Q: What does GFN1-xTB (tight binding) give for Sn4PbGe3 [Pm] (+2.25% shear strain between [010] and [001])?
A: The total energy per atom referenced to zero strain is 0.662 meV atom⁻¹ and the τ is 0.281 GPa.

Q: What does CHGNet 0.3.0 (machine-learned potential) give for GeSi2N4 [Imma] (-1.2% uniaxial strain along [100])?
A: The total energy per atom referenced to zero strain is 1.235 meV atom⁻¹ and the uniaxial stress (+ tensile, − compressive) is -3.677 GPa.

Task: estimate the AM05 result for TaSeS [P-6m2] (remark: doubtful).
Answer: electronic DOS in a window of about ±0.4 eV centered on the Fermi energy 0.627 states/eV per atom

Q: What does PBEsol give for cubic perovskite AlYO3?
A: The directionally averaged hole effective mass (harmonic mean) is 0.728 m₀, the arithmetic mean of the Voigt and Reuss shear moduli is 146.9 GPa, the E_VRH is 358.6 GPa, the stiffness matrix element C11 is 401.2 GPa and the stiffness matrix element C12 is 120.2 GPa.

Q: What does HSE06 give for Cd4S3Se [P3m1]?
A: The calculated energy band gap is 1.8 eV.

Task: estimate the PBE result for SiGe [Imm2].
Answer: bulk modulus K 68 GPa

Q: What does MACE-MPA-0+D3(BJ) (machine-learned potential) give for BaCuF4 [Cmc21] (+3% biaxial strain in the (001) plane, other dimensions held)?
A: The total energy per atom referenced to zero strain is 8.065 meV atom⁻¹ and the mean in-plane normal stress in the tension-positive convention is 2.711 GPa.

Q: What does PBE give for NbBaS3 [P6_3/mmc]?
A: The electronic DOS in a window of about ±0.2 eV centered on the Fermi energy is 0.318 states/eV per atom.

Task: estimate the PET-MAD-S 1.6+D3(BJ) (machine-learned potential) result for a sheet of BSb.
Answer: average in-plane Young's modulus of the sheet 93.38 N/m

Q: What does r2SCAN give for Ni2CoMo [F-43m]?
A: The magnetization M is 0.5 μ_B/atom.

Q: What does PBEsol give for TlLa3 [Pm-3m] (+1% biaxial strain in the (001) plane)?
A: The electronic DOS in a window of about ±0.2 eV centered on the Fermi energy is 1.381 states/eV per atom, the total energy per atom referenced to zero strain is 0.954 meV atom⁻¹ and the mean in-plane normal stress in the tension-positive convention is 0.526 GPa.

Q: What does PBE give for AlGaCo2 [P4/mmm]?
A: The electronic DOS in a window of about ±0.2 eV centered on the Fermi energy is 0.530 states/eV per atom and the ⟨vF⟩ is 2.517 10⁵ m/s.

Q: What does MACE-MPA-0 (machine-learned potential) give for Si2GeSn [P3m1] (at 2 GPa)?
A: The lowest optical phonon frequency at Γ (imaginary shown as negative) is 75.74 cm^-1.

Q: What does EAM (force field) give for CuAl [R-3m] (+0.5% biaxial strain in the (10-10) plane)?
A: The total energy per atom referenced to zero strain is 0.547 meV atom⁻¹ and the mean in-plane normal stress in the tension-positive convention is 1.302 GPa.

Q: What does LDA give for PbGeSbAs [R3m]?
A: The electronic DOS in a window of about ±0.2 eV centered on the Fermi energy is 0.323 states/eV per atom and the ⟨vF⟩ is 10.42 10⁵ m/s.

Task: estimate the LDA result for Ti3ZrSi2Ge2 [Pmm2] (at 8 GPa).
Answer: atomic volume 14 Å^3/atom

Q: What does revPBE give for Ru9Mo [P-6m2]?
A: The electronic DOS in a window of about ±0.2 eV centered on the Fermi energy is 0.865 states/eV per atom.

Task: estimate the AM05 result for GaInCu2O4 [P-3m1].
Answer: arithmetic mean of the Voigt and Reuss shear moduli 43.68 GPa, E_VRH 118.8 GPa, stiffness matrix element C11 184.1 GPa, stiffness matrix element C12 83.78 GPa and stiffness matrix element C13 106.2 GPa

Q: What does PBE give for Se [P3_121] (remark: doubtful: it relaxed to a cell whose proportions differ from the given one's by over 8%)?
A: The stiffness matrix element C13 is 9.25 GPa, the stiffness matrix element C33 is 70.64 GPa, the stiffness matrix element C44 is 11.78 GPa, the Hill-averaged Poisson ratio is 0.224, the vL (polycrystal) is 2.018 km/s and the polycrystalline transverse sound velocity is 1.203 km/s.
Experiment gives it a C13 of 26.2 GPa (hexagonal, single crystal, 300 K), a C33 of 74.1 GPa, a C44 of 14.8 GPa (trigonal, single crystal, 298 K), a Poisson's ratio of 0.27 (from measured elastic constants, ultrasonic) and a longitudinal speed of sound of 3350 m/s, or 3.35 km/s (293 K). Experiment gives Se (amorphous) a transverse speed of sound of 0.96 km/s (290 K).

Task: estimate the PBE result for Ti2PbBaO6 [Fm-3m].
Answer: calculated energy band gap 1.8 eV

Task: estimate the PET-OMAD-S (machine-learned potential) result for Ta3C2Si [P-3m1].
Answer: atomic volume 13 Å^3/atom

Q: What does GFN1-xTB (tight binding) give for SiGe3 [P-4m2] (+1.2% biaxial strain in the (001) plane)?
A: The atomic volume is 24 Å^3/atom.

Q: What does LDA give for CrMoSr2O6 [P4/mmm] (+2% biaxial strain in the (001) plane, other dimensions held) (remark: not the ground state)?
A: The nearest-neighbor distance averaged over all atoms is 2.077 Å, the shortest Mo–neighbor distance in the first coordination shell is 1.920 Å and the longest Mo–neighbour distance in the first coordination sphere is 1.973 Å.

Q: What does PBEsol give for SrCsCl3 [Cmcm] (+0.75% biaxial strain in the (100) plane)?
A: The calculated energy band gap is 5.3 eV.